Calculated properties

DFT-PBEsol run on B2 HfCo (remark: not the ground state) finished: lattice parameter a = 3.105 Å, crystallographic density Dx = 13.17 g/cm³, ⟨dNN⟩ = 2.689 Å [measured: a = 3.164 Å (CsCl type)]
DFT-PBE run on Pb2NbTiO6 in P4/mmm, No. 123 finished: lattice parameter a = 4.030 Å, c-axis lattice parameter = 8.059 Å, crystallographic density Dx = 8.263 g/cm³, ⟨dNN⟩ = 2.156 Å
optB88-vdW run on SrSnCSe in R3m, No. 160, at 2 GPa finished: average volume per atom = 28.2 Å³ per atom
DFT-r2SCAN run on YScInN3 in Imm2, No. 44 finished: conduction-band effective mass = 0.42 m₀
DFT-PBE run on zirconium orthogermanate in Pmn2_1, No. 31 finished: average volume per atom = 11.4 Å³ per atom [measured: ZrGeO4 (I41/a): volume = 10.41 Å³/atom (diffraction)]
DFT-PBEsol run on lithia in Pn-3m, No. 224 finished: harmonic mean of the directional hole effective masses = 2.082 m₀
DFT-PBE run on Hf2ZrSiO8 in I-42m finished: calculated direct band gap = 4.366 eV
PET-MAD-S 1.6 (machine-learned potential) run on SnPbSi6 in R3m, on the lattice of SnGeSi6 finished: c44 = 30.66 GPa, Poisson's ratio (Hill) = 0.335, longitudinal wave velocity of the polycrystalline aggregate = 5.552 km s⁻¹, speed of sound (shear waves, polycrystal) = 2.764 km s⁻¹, Debye temperature from elastic constants = 329.1 K
DFT-PBEsol run on CrReS6 in P4/m finished: E_f = -0.23 eV atom⁻¹
HSE06@PBE run on lithium fluoride in Fm-3m, No. 225, -1% uniaxial strain along [001] finished: calculated Eg = 11.07 eV [measured: unstrained LiF (Fm-3m): band gap = 14.2 eV (single crystal, direct)]
DFT-PBE run on Ga5As2Sb3 in R3m, No. 160, +1.5% uniaxial strain along [0001] finished: strain energy Es = 1.726 meV atom⁻¹, tension-positive uniaxial stress = 1.395 GPa
GFN1-xTB (tight binding) run on Al4P2AsSb in Pmm2, No. 25, +3% uniaxial strain along [001], other dimensions held (remark: without LO-TO splitting) finished: maximum zone-center phonon frequency (no LO-TO splitting) = 386 1/cm